DFT results

monoclinic MnFe4Co5 in P2/m, monoclinic
functional: GGA-PBEsol
remark: doubtful
electronic density of states near the Fermi level (within about 0.2 eV): 1.591 states/eV per atom
spin polarization ratio near the Fermi energy: 28.03 %
largest on-site spin moment: 1.904 Bohr magnetons

C15 CaPd2 in Fd-3m
functional: r²SCAN
electronic density of states near the Fermi level (within about 0.2 eV): 0.505 states/eV per atom
polycrystalline shear modulus in the Voigt-Reuss-Hill approximation: 40.19 GPa
VRH Young's modulus: 106.9 GPa
C11: 144.2 GPa
C12: 84.85 GPa
C44: 49.26 GPa

hcp Ir, biaxial ε_∥ = +3%, (11-20) plane
functional: GGA-PBEsol
electronic density of states near the Fermi level (within about 0.2 eV): 1.318 states/eV per atom

cubic Ni in Fm-3m, cubic
functional: rSCAN
electronic density of states near the Fermi level (within about 0.2 eV): 1.288 states/eV per atom
mean Fermi speed: 3.418 10⁵ m/s
spin polarization ratio near the Fermi energy: -77.62 %
largest on-site spin moment: 0.733 Bohr magnetons
experiment: ordered moment 0.62 μB (for Ni, neutron scattering)

β-LiAl, under uniaxial strain of +1% in the [001] direction
functional: WC
electronic density of states near the Fermi level (within about 0.2 eV): 0.171 states/eV per atom
mean Fermi speed: 5.671 10⁵ m/s

half-Heusler NiZnSb, +1.5% [111] uniaxial strain, lateral dimensions fixed
functional: rev-vdW-DF2
electronic density of states near the Fermi level (within about 0.2 eV): 0.376 states/eV per atom
mean Fermi speed: 8.375 10⁵ m/s

rhombohedral CuZnNI in R3m, rhombohedral
functional: r²SCAN
electronic density of states near the Fermi level (within about 0.2 eV): 0.748 states/eV per atom
mean Fermi speed: 2.959 10⁵ m/s

Ta3WMo2 in Amm2, -2.25% uniaxial strain along [010], other dimensions held
functional: GGA-PBEsol
electronic density of states near the Fermi level (within about 0.2 eV): 0.643 states/eV per atom
E_strain: 9.216 meV per atom
uniaxial stress (tension positive): -7.973 GPa

orthorhombic IrNiSi2 in Pmn2_1, orthorhombic, strained +2.25% in shear between [100] and [001]
functional: MS2
electronic density of states near the Fermi level (within about 0.2 eV): 0.161 states/eV per atom

tetragonal Hf2MnNi in P4/mmm, tetragonal, lattice parameters set to Hf2RuNi values
functional: GGA-PBEsol
electronic density of states near the Fermi level (within about 0.2 eV): 0.751 states/eV per atom
mean Fermi speed: 3.511 10⁵ m/s

monoclinic HfZrSe3Te3 in Pm, monoclinic
functional: PBE+D3(BJ)
electronic density of states near the Fermi level (within about 0.2 eV): 0.226 states/eV per atom

orthorhombic RhCu3 in Cmme, orthorhombic
functional: WC
electronic density of states near the Fermi level (within about 0.2 eV): 0.710 states/eV per atom

cubic La3AlB in Pm-3m, cubic
functional: PW91
electronic density of states near the Fermi level (within about 0.2 eV): 1.037 states/eV per atom

rock-salt NbC, ε_biax = +2.25% in the (001) plane, all other strains zero
functional: GGA-PBEsol
electronic density of states near the Fermi level (within about 0.2 eV): 0.391 states/eV per atom
mean Fermi speed: 7.732 10⁵ m/s

orthorhombic TiMoSi2 in Pmm2, orthorhombic
functional: GGA-PBE
electronic density of states near the Fermi level (within about 0.2 eV): 0.469 states/eV per atom
mean Fermi speed: 5.135 10⁵ m/s

SrMnO3 in Pm-3m, at 4.5 GPa
functional: rSCAN
electronic density of states near the Fermi level (within about 0.2 eV): 0.123 states/eV per atom
spin polarization ratio near the Fermi energy: -39.86 %
largest on-site spin moment: 2.708 Bohr magnetons
experiment: SrMnO3 (cubic, Pm-3m) at ambient pressure: ordered moment 2.6 μB (for Mn, 77 K)

trigonal TaNb2C3 in P-3m1, trigonal
functional: LAK
electronic density of states near the Fermi level (within about 0.2 eV): 0.320 states/eV per atom

cubic NiSb in Fm-3m, cubic
functional: LAK
electronic density of states near the Fermi level (within about 0.2 eV): 0.630 states/eV per atom
mean Fermi speed: 9.095 10⁵ m/s

tetragonal LaPd2P2 in I4/mmm, tetragonal, biaxial ε_∥ = +1.2%, (001) plane
functional: rev-vdW-DF2
electronic density of states near the Fermi level (within about 0.2 eV): 0.296 states/eV per atom

TaRhCo2 in P4/mmm
functional: GGA-PBEsol
electronic density of states near the Fermi level (within about 0.2 eV): 0.829 states/eV per atom
mean Fermi speed: 3.145 10⁵ m/s
polycrystalline shear modulus in the Voigt-Reuss-Hill approximation: 154.4 GPa
VRH Young's modulus: 391.0 GPa
C11: 430.1 GPa
C12: 220.3 GPa

hexagonal MoPtS4 in P-6m2, hexagonal
functional: GFN1-xTB (tight binding)
remark: doubtful: it relaxed to a cell whose proportions differ from the given one's by over 8%
electronic density of states near the Fermi level (within about 0.2 eV): 0.555 states/eV per atom

cubic NiB in Pm-3m, cubic
functional: GGA-PBE
electronic density of states near the Fermi level (within about 0.2 eV): 0.464 states/eV per atom

B2 RuAl in Pm-3m, +1% biaxial strain in the (111) plane
functional: GGA-PBEsol
electronic density of states near the Fermi level (within about 0.2 eV): 0.805 states/eV per atom
mean Fermi speed: 5.500 10⁵ m/s
E_strain: 3.498 meV per atom
average in-plane normal stress (+ tensile, − compressive): 4.319 GPa

orthorhombic Ni2GeSi in Pmn2_1, orthorhombic
functional: PW91
electronic density of states near the Fermi level (within about 0.2 eV): 0.284 states/eV per atom